First-principles data

We ran GW (G₀W₀@PBE) on beta-silicon carbide (ε_[110] = -2.4%, uniaxial) and found that its theoretical bandgap is 1.96 eV. As measured, unstrained SiC (3C, F-43m) has a band gap of 2.23 eV (300 K).
We ran PBEsol+D3 on Cd3S2Se (space group I-4m2) and found that its theoretical bandgap is 1.02 eV.
When SrSnTe2 (space group P4/mmm) is calculated with PBE0, the theoretical bandgap is 1.14 eV.
We ran revTPSS on rocksalt magnesium sulfide and found that its theoretical bandgap is 3.04 eV.
We ran HSE06@PBE on CaGaGeH (space group P3m1) and found that its theoretical bandgap is 0.90 eV.
When NaMgSb (space group P4/nmm) is calculated with HSE06@PBE, the theoretical bandgap is 1.55 eV.
When Hf2WCN2 (space group P3m1) is calculated with PW91, the theoretical bandgap is 0.00 eV.
When B3 beryllium sulfide is calculated with HSE06, the theoretical bandgap is 4.13 eV. Measurements on it find a band gap of 5.5 eV.
When sodium chloride (P = 2 GPa) is calculated with PBE+D3(BJ), the theoretical bandgap is 5.57 eV. As measured, NaCl (Fm-3m) at ambient pressure has an optical gap of 7.9 eV (lowest absorption peak).
When rock-salt ZnO (space group Fm-3m) is calculated with HSE06@PBE, the theoretical bandgap is 2.69 eV. Experimentally, ZnO (P63mc) has a band gap of 3.34 eV.
We ran r2SCAN on AlB2-type yttrium diboride ((10-10) biaxial strain, ε∥ = +1.5%, ε⊥ = 0) and found that its theoretical bandgap is 0.00 eV. As measured, unstrained YB2 (P6/mmm) has a band gap of 0 eV (metallic, no gap).
We ran GW (G₀W₀@PBE) on B1 strontium telluride and found that its theoretical bandgap is 2.79 eV. As measured, it has a smallest direct gap of 3.6 eV (optical spectroscopy).
We ran PBEsol on tantalum nitride (space group P-62m) (shear strain of +3% between the [11-20] and [1-100] directions) and found that its theoretical bandgap is 0.00 eV. Measurements on unstrained TaN (ε, hexagonal, P-62m) find a band gap of 0 eV (a metal, no gap).
We ran rev-vdW-DF2 on BAlP2 (space group R3m) and found that its theoretical bandgap is 0.68 eV.
We ran HSE06@PBE on BeZnS2 (space group R3m) and found that its theoretical bandgap is 3.91 eV.
When diyttrium carbide (space group R-3m) (P = 3 GPa) is calculated with PW91, the theoretical bandgap is 0.00 eV. Experiment gives Y2C (R-3m) at ambient pressure a band gap of 0 eV (metallic, no gap).
When beta-sodium azide is calculated with HSE06@PBE, the theoretical bandgap is 5.29 eV.
We ran HSE06@PBE on wurtzite beryllium oxide (space group P6_3mc) (ε_biax = -0.5% in the (0001) plane) and found that its theoretical bandgap is 9.63 eV. When unstrained BeO (P63mc) is measured, the band gap is 10.6 eV.
We ran GW (G₀W₀@PBE) on AlBN2 (space group P-4m2) ((001) biaxial strain, ε∥ = +4.5%, ε⊥ = 0) and found that its theoretical bandgap is 4.29 eV.
When hcp cadmium (space group P6_3/mmc) (P = 1 GPa) is calculated with r2SCAN, the theoretical bandgap is 0.00 eV. Experimentally, Cd (P63/mmc) at ambient pressure has a band gap of 0 eV (a metal, no gap).
We ran rev-vdW-DF2 on cuprite cuprous oxide (ε_biax = -0.5% in the (001) plane) and found that its theoretical bandgap is 0.43 eV. Experiment gives unstrained Cu2O (Pn-3m) a band gap of 2.1 eV (298 K).
When loellingite iron diarsenide is calculated with GW (G₀W₀@PBEsol), the theoretical bandgap is 0.45 eV. When FeAs2 (Pnnm) is measured, the band gap is 0.2 eV (marcasite, single crystal, electrical resistivity).
When CaC2-type barium peroxide (ε_biax = -1.2% in the (001) plane) is calculated with PBEsol, the theoretical bandgap is 2.15 eV.
We ran LDA (VWN) on A15 V3Pt and found that its theoretical bandgap is 0.00 eV. When V3Pt (Pm-3n) is measured, the band gap is 0 eV (a metal, no gap).
We ran HSE06@PBE on B2AsSb (space group R3m) (+1.5% [0001] uniaxial strain, lateral dimensions fixed) and found that its theoretical bandgap is 1.21 eV.
We ran PBE on fcc niobium dihydride (ε_[001] = +1.2%, uniaxial) and found that its theoretical bandgap is 0.00 eV.
We ran B3LYP on alpha-germanium telluride (ε_biax = -1% in the (0001) plane) and found that its theoretical bandgap is 1.24 eV. Experiment gives unstrained GeTe (R3m) an optical gap of 0.8 eV (crystalline, approximate absorption edge, probably Burstein-shifted above the true gap).
We ran HSE06@PBE on rocksalt barium selenide and found that its theoretical bandgap is 2.71 eV. When it is measured, the band gap is 3.7 eV.
When vacancy-ordered double perovskite cesium hexachlorotitanate ((001) biaxial strain, ε∥ = +1.6%, ε⊥ = 0) is calculated with PBEsol, the theoretical bandgap is 2.23 eV. When Cs2TiCl6 (Fm-3m) is measured, the optical gap is 2.54 eV (film, optical absorption onset).
When ordered Ge0.5Si0.5C (space group P-4m2) (ε_[001] = -0.5%, uniaxial) is calculated with mBJ+SOC, the theoretical bandgap is 2.38 eV.
We ran LDA on calcium oxide and found that its theoretical bandgap is 3.43 eV. Measurements on it find a band gap of 7.0 eV.
We ran LDA on chalcopyrite lithium aluminum telluride (same cell size and shape as LiGaTe2) and found that its theoretical bandgap is 2.16 eV.